DFT results

Compound; Space group; System; Method; Remark; Result; experimental value
MgSc5Mn3Ni3; Imm2; -; DFT-PBEsol; -; total magnetic moment per atom 0.59 μ_B/atom; -
Co6CuAg; Pmm2; at 7.5 GPa; DFT-r2SCAN; -; "lattice constant a 4.072 Å; b 5.102 Å; unit cell dimension c 4.351 Å; ρ 9.644 g/cm³; avg. NN distance r_NN 2.431 Å; distance from cobalt to the closest atom in its first coordination shell 2.375 Å"; -
CO2; Pnma, #62; -; HSE06+D3; -; "b 5.291 Å; unit cell dimension c 3.781 Å; ρ 1.591 g/cm³; avg. NN distance r_NN 1.162 Å; distance from oxygen to the closest atom in its first coordination shell 1.162 Å; longest O–neighbour distance in the first coordination sphere 1.163 Å"; CO2 (solid, Pa-3): density 1.53 g/cm³ (solid)
PdAuSn4; P4/mmm; -; DFT-r2SCAN; -; cell volume per atom 24.0 Å³ per atom; -
MgCd3Se2Te2; P3m1; -; MS0; -; cell volume per atom 31.6 Å³ per atom; -
AgAl2CuS4; I-42m, #121; biaxially strained by +1% in the (001) plane; DFT-PBEsol; -; "directional harmonic mean hole mass ⟨1/m_h*⟩⁻¹ 0.535 m_e; strain-induced change in total energy 1.001 meV atom⁻¹; avg. in-plane stress (+ = tension) 0.862 GPa"; -
BaCaFeS6Sr; P42/mmc, #131; -; DFT-PBEsol; -; "electronic density of states near the Fermi level (within about 0.4 eV) 0.751 states/eV per atom; spin polarisation in the vicinity of the Fermi level -39.84 %; largest atomic spin magnetic moment 1.927 μB"; -
Co4Cu4TaTi3; Pmm2, #25; -; MACE-MPA-0 (machine-learned potential); -; cell volume per atom 12.8 Å³ per atom; -
LiPt2Zr; P4/mmm, #123; -; TM; -; "electronic density of states near the Fermi level (within about 0.2 eV) 0.341 states/eV per atom; Fermi-surface average of v_F 6.058 10⁵ m/s"; -
SeV; P63/mmc, #194; +1.6% strain applied along the [1-100] axis; SevenNet-l3i5 (machine-learned potential); not the ground state; cell volume per atom 17.9 Å³ per atom; unstrained SeV (P63/mmc): volume 16.59 Å³/atom (diffraction)
Cl4KTl; I41/a, #88; biaxially strained by +4.5% in the (100) plane; DFT-PBEsol; -; "strain-induced change in total energy 4.962 meV atom⁻¹; avg. in-plane stress (+ = tension) 0.595 GPa"; -
AlCuNi2; P4/mmm, #123; -; DFT-HSE06; -; "elastic stiffness coefficient c13 158.4 GPa; elastic stiffness coefficient c33 212.4 GPa; elastic stiffness coefficient c44 134.0 GPa; Hill-averaged Poisson ratio 0.304; longitudinal acoustic velocity (polycrystalline average) 6.051 km/s; aggregate shear-wave velocity V_S 3.213 km/s"; -
YGaCu2O2Se2; P4mm; -; DFT-HSE06; -; theoretical electronic band gap 0.00 eV; -
Mn3Fe3Co2Pt2; P4mm; -; PET-OMat-S (machine-learned potential); without LO-TO splitting; top zone-centre optical mode 273 cm-1; -
C2H18CdN2O12S2; P-1; at 1.5 GPa; rVV10; -; cell volume per atom 8.7 Å³ per atom; C2H18CdN2O12S2 (P-1) at ambient pressure: volume 9.09 Å³/atom (293 K, diffraction)
Cu2Rh3; R-3m, #166; -; DFT-HSE06; -; cell volume per atom 13.0 Å³ per atom; -
CaO8SrY4; F-43m, #216; -; HSE06+BSE; -; refractive index at 589 nm including excitonic effects 1.986; -
Co2GaIr2MgTi2; P-4m2, #115; -; DFT-PBEsol; -; "aggregate shear-wave velocity V_S 2.501 km/s; θ_D from elastic constants 352.5 K"; -
Hf3PtS6Se2; C2/m; -; rev-vdW-DF2; -; cell volume per atom 21.7 Å³ per atom; -
AlO4V; I41/amd, #141; -; DFT-PBEsol; without LO-TO splitting; top zone-centre optical mode 977 cm-1; -
HfTe5; Cmcm, #63; +3% strain applied along the [001] axis; r2SCAN+D3(BJ); -; "lattice constant a 3.952 Å; unit cell dimension c 14.07 Å; ρ 6.636 g/cm³; avg. NN distance r_NN 2.882 Å; distance from tellurium to the closest atom in its first coordination shell 2.755 Å; longest Te–neighbour distance in the first coordination sphere 3.689 Å"; "HfTe5 (Cmcm): a = 3.971, b = 14.499, c = 13.729 Å (295 K, powder diffraction, on the paper's own axes); unstrained HfTe5 (Cmcm): density 6.806 g/cm³ (298 K, pycnometry)"
PbSnS3; Pm-3m; at 12 GPa; SevenNet-0 (machine-learned potential); -; "polycrystalline shear modulus in the Voigt-Reuss-Hill approximation 39.67 GPa; Young's modulus (Voigt–Reuss–Hill average) 105.5 GPa; elastic stiffness coefficient c11 204.3 GPa; elastic stiffness coefficient c12 53.12 GPa; elastic stiffness coefficient c44 24.97 GPa; Hill-averaged Poisson ratio 0.330"; -
HfN2OTi; I4mm, #107; -; SevenNet-0+D3(BJ) (machine-learned potential); -; enthalpy of formation -2.07 eV/atom; -
Co10CuNi; Cm, #8; -; PBEsol+DMFT; -; "maximum long-time d-shell magnetic moment in the paramagnetic phase 0.843 μB; largest instantaneous d-electron local moment 1.613 μB; quasi-particle mass in units of the bare band mass 2.174"; -